Simulation summary

At the r²SCAN+rVV10 level, R-3m KYS2 (0001) grown on R-3m TlErS2 (0001) shows a work of separation of 1.06 J/m², a shortest distance across of 3.17 Å and an interface dipole of -3.10 eV.

At the r²SCAN+rVV10 level, Im-3m Mo(100) on Pnma NiSi(111), fit 4 shows a work of separation of 4.73 J/m², a shortest distance across of 2.30 Å and a contact potential of -0.421 eV.

At the r2SCAN meta-GGA level, the Cd/CdS (0001) interface shows an interface energy of 0.285 J/m².

According to r²SCAN with HSE06 band edges, the ZrSi2/CdSe (0001) interface (remark: this method failed a lab check: a barrier's change between two contacts on one III–V crystal; this method failed a lab check: a barrier's change between two nitrides or other such compounds on Si or Ge) has an electron barrier of -0.397 eV and a hole barrier of 1.81 eV.

According to r²SCAN+rVV10, Fm-3m CsF(100) on P-3m1 Ba5Ta4O15(0001) has a work of separation of 0.660 J/m², a shortest distance across of 2.58 Å and an interface dipole of -0.563 eV.

At the r²SCAN+rVV10 level, InAl3N4 [I-42m, #121] shows a shear modulus of 107 GPa and a Young's modulus of 271 GPa.

According to r²SCAN+rVV10 with HSE06 band edges, a Fm-3m SrO (100)/Pnma CuSbS2 (001) junction has a valence offset (film less substrate) of -0.696 eV and a conduction offset (film less substrate) of 2.44 eV.

According to r²SCAN+rVV10 with HSE06 band edges, Fm-3m Al(111) on F-43m CuI(111)A, fit 3 (remark: this method failed a lab check: a barrier's change between two metals on one substrate) has an electron barrier of 1.84 eV and a hole barrier of 0.718 eV.

According to r²SCAN+rVV10, F-43m GaAs (110) grown on Cc Ga2Se3 (010) has a work of separation of 1.25 J/m², a shortest distance across of 2.40 Å and an interface dipole of 0.389 eV.

At the r²SCAN+rVV10 level, Fm-3m NaF (100) grown on C2/c Lu2SiO5 (10-1) shows a work of separation of 0.715 J/m², a shortest distance across of 2.20 Å and an interface dipole of -2.85 eV.

According to r²SCAN+rVV10 with HSE06 band edges, P63/mmc Mg(0001) on P63/mmc BN(0001) (remark: this method failed a lab check: a barrier's change between two metals on one substrate) has an electron barrier of 2.36 eV and a hole barrier of 3.16 eV.

According to r²SCAN+rVV10, Fd-3m Ge (110) grown on P-4m2 Si3Ge (112) [diamond structure (110)] has a work of separation of 3.09 J/m², a shortest distance across of 2.39 Å and an interface dipole of 0.159 eV.

At the r2SCAN meta-GGA level, a TaNiB(101) slab [Pnma, #62] (spin polarization neglected) shows a work function of 4.90 eV.

At the r2SCAN meta-GGA level, Zr4InSi4 [Immm, #71] shows a formation energy of -0.72 eV/atom.

According to r2SCAN meta-GGA, Ni3Sn-type ZrNi3 has a volume of 12.8 Å³/atom. Experiment gives it a volume of 13.27 Å³/atom (diffraction).

According to r²SCAN+rVV10 with HSE06 band edges, Im-3m Mo (110) deposited on R-3m CdCl2 (0001), fit 2 (remark: this method failed a lab check: a barrier's change between two metals on one substrate) has an electron barrier of 0.622 eV and a hole barrier of 4.24 eV.

At the HSE06 + spin-orbit coupling level, the CdS0.375Se0.5625Te0.0625/CdMgSe (37.5% Cd) heterojunction (substrate: ZnTe(001)) shows an electron barrier from the first layer into the second of 0.652 eV, a hole barrier from the first layer into the second of 0.431 eV, a calculated first layer's gap of 1.43 eV and a calculated second layer's gap of 2.51 eV.

According to r²SCAN+rVV10, Fm-3m TaN (100) grown on F-43m BN (110) (remark: this method failed a lab check: work of separation) has a work of separation of 1.74 J/m².

According to r2SCAN meta-GGA, B2 ScAl [Pm-3m, #221] has a magnetic moment of 0.00 μB/atom.

According to r²SCAN+rVV10, Fm-3m Ac (100) grown on Fm-3m LiF (100) (remark: this method failed a lab check: work of separation) has a work of separation of 0.312 J/m².

At the r2SCAN meta-GGA level, CsCl-type nickel monoaluminide shows a shear modulus of 84 GPa and a Young's modulus of 218 GPa. In the lab, it shows a shear modulus of 71.5 GPa (polycrystal, 295 K) and a Young's modulus of 206 GPa (B2).

According to HSE06 + spin-orbit coupling, Ge0.875Sn0.125/Si0.875Ge0.0625Sn0.0625 on Ge0.9Sn0.1(001) has an electron barrier from the first layer into the second of -0.428 eV, a hole barrier from the first layer into the second of 0.481 eV, a calculated first layer's gap of 0.280 eV and a calculated second layer's gap of 0.333 eV.

At the r²SCAN+rVV10 level, Fm-3m Pt (100) grown on F-43m AlSb (100) shows a shortest distance across of 2.40 Å and an interface dipole of 0.395 eV.

At the r2SCAN meta-GGA level, Cd2SnGeN4 [I-4] shows a density of 6.86 g/cm³, an energy above competing phases of 75 meV/atom and a cohesive energy of 3.54 eV/atom.

According to r²SCAN+rVV10, Fm-3m YP(100) on Pm-3m BaSnO3(100) (remark: this method failed a lab check: work of separation) has a work of separation of 2.23 J/m².

According to r2SCAN meta-GGA, the La/Al2O3 interface (remark: a learned potential made the glass) has a work function of the parted electrode of 2.75 eV.

According to r²SCAN with HSE06 band edges, the Li/GaP (110) interface (remark: this method failed a lab check: a barrier's change between two contacts on one III–V crystal; this method failed a lab check: a barrier's change between two nitrides or other such compounds on Si or Ge) has an electron barrier of 0.241 eV and a hole barrier of 1.99 eV.

According to r²SCAN+rVV10, Pm-3m Ba3SnO (110) grown on Fm-3m Co2MnSi (110) has a work of separation of 1.09 J/m², a shortest distance across of 3.01 Å and a contact potential of -3.04 eV.

At the r2SCAN meta-GGA level, the In/HfSiO4 interface (remark: a learned potential made the glass; this method failed a lab check: effective work function on HfO₂) shows an effective work function of 4.24 eV.

According to HSE06 + spin-orbit coupling, the InGaAs (56.25% In)/InAlP (87.5% In) heterojunction (substrate: InP(001)) has an electron barrier from the first layer into the second of 0.493 eV, a hole barrier from the first layer into the second of 0.480 eV, a calculated first layer's gap of 0.601 eV and a calculated second layer's gap of 1.57 eV.

According to r2SCAN meta-GGA, tetragonal tungsten(VI) oxide [P4/nmm, #129] has a bulk modulus of 165 GPa. Experimentally, WO3 (P21/c) has a bulk modulus of 27 GPa.

At the r²SCAN+rVV10 with HSE06 band edges level, P-3m1 TiTe2 (0001) deposited on P63/m Sr3GaN3 (0001) (remark: this method failed a lab check: a barrier's change between two metals on one substrate) shows an electron barrier of 0.727 eV and a hole barrier of 0.694 eV.